Calculated properties

BiO2 (C2/c), -1.5% biaxial strain in the (100) plane
functional: PBEsol
m_e*: 0.58 m_0

Cd1 Mg4 O6 Zn1 (#5), +2% strain along [010], no Poisson relaxation
functional: r2SCAN
m_e*: 0.30 m_0

NiPdSn2S6 (Cm)
functional: optB88-vdW
m_e*: 0.45 m_0

Cu1 Hf1 Li1 S4 Zn1 (#16), under uniaxial strain of +2% in the [010] direction
functional: r2SCAN
m_e*: 0.53 m_0

BeCd4S5 (I-4), +2.25% biaxial strain in the (001) plane
functional: PBEsol
m_e*: 0.16 m_0

PbCd2S3 (C2/c)
functional: r2SCAN
m_e*: 0.26 m_0

Be1 Te2 Zn1 (#6), Pm ordered phase, 58% dissimilar pairs
functional: TASK
m_e*: 0.38 m_0

As1 Ge2 Mg2 P3 (#5)
functional: PBEsol
remark: doubtful
m_e*: 0.35 m_0

LiBrF6 (R-3m)
functional: AM05
remark: doubtful
m_e*: 2.19 m_0

bismuthinite (bismuth(III) sulfide) (#62)
functional: rev-vdW-DF2
m_e*: 0.51 m_0
lab value: electron mass 0.76 m_e (polycrystal, 3.4e+19 carriers per cm³, 295 K)

Au3 Hf1 Na1 Te4 (#215), +1.2% (001) biaxial strain
functional: PBEsol
m_e*: 0.12 m_0

Cl10 H6 Si4 Sn4 (#2)
functional: LDA
remark: doubtful
m_e*: 1.41 m_0